First-principles data

PBEsol gives ScSnIO₆ [P312, #149] (remark: doubtful) a static dielectric constant of 34.
PET-OMat-S (machine-learned potential) gives Co10TiAl [Imm2] a mean atomic volume of 11 Å³ per atom.
r2SCAN+D3(BJ) predicts that GaBiIn₂S₆ [Cm, #8] has a mean atomic volume of 24 Å³ per atom.
LDA gives HfMoS₂Te₂ [P3m1, #156] a mean atomic volume of 22 Å³ per atom.
r²SCAN gives Nb₂B [R3̄m, #166] a ρ of 7.633 g/cc, an average nearest-neighbor distance ⟨d_NN⟩ of 2.380 Å, a cell parameter a of 3.013 Å, a lattice parameter c of 32.64 Å and a mean distance between the Nb site and its first-shell neighbors of 2.828 Å.
PBE0 predicts that wurtzite InN [P63mc] (-3% biaxial strain in the (10-10) plane) has a theoretical band gap of 1.3 eV. When unstrained InN (P63mc) is measured, the band gap is 0.69 eV.
PET-OMAD-S (machine-learned potential) gives CdY₄Zn₂Al [R3̄m, #166] a VRH shear modulus G of 29.05 GPa, an aggregate Young's modulus Y (VRH) of 74.83 GPa, an elastic constant C11 of 110.2 GPa, an elastic constant C12 of 38.37 GPa, an elastic constant C13 of 27.87 GPa and an elastic constant C33 of 120.6 GPa.
BEEF-vdW gives PdPtIn₂ [Fm3̄m, #225] a lowest Γ-point phonon frequency excluding acoustic modes (imaginary reported as negative) of 76.88 cm-1.
PBEsol predicts that CsH₂PO₃S [Cm, #8] has a B_0 of 24 GPa.
PBEsol+D3(BJ) gives rock-salt cadmium sulphide (under uniaxial strain of +3% in the [001] direction) (remark: without LO-TO splitting) a maximum zone-center phonon frequency (no LO-TO splitting) of 182 cm-1. Experiment gives CdS (F-43m) a highest zone-centre phonon of 246 cm⁻¹ (film, 4.1 nm, 100 K, in situ resonant Raman).
r²SCAN gives Ca₂Pd₂In [Immm, #71] a density of electronic states g(E) within roughly 0.2 eV on either side of the Fermi level of 0.547 states/eV per atom, an unscreened plasma energy averaged over polarisation directions of 5.032 eV and an orientation-averaged ρλ product of 13.16 10⁻¹⁶ Ω m².
PBEsol predicts that ZnLaRu₂Ge₂ [P4mm, #99] has a density of electronic states g(E) within roughly 0.2 eV on either side of the Fermi level of 0.426 states/eV per atom, a VRH shear modulus G of 21.21 GPa, an aggregate Young's modulus Y (VRH) of 59.31 GPa, an elastic constant C11 of 197.8 GPa, an elastic constant C12 of 73.93 GPa and an elastic constant C13 of 56.84 GPa.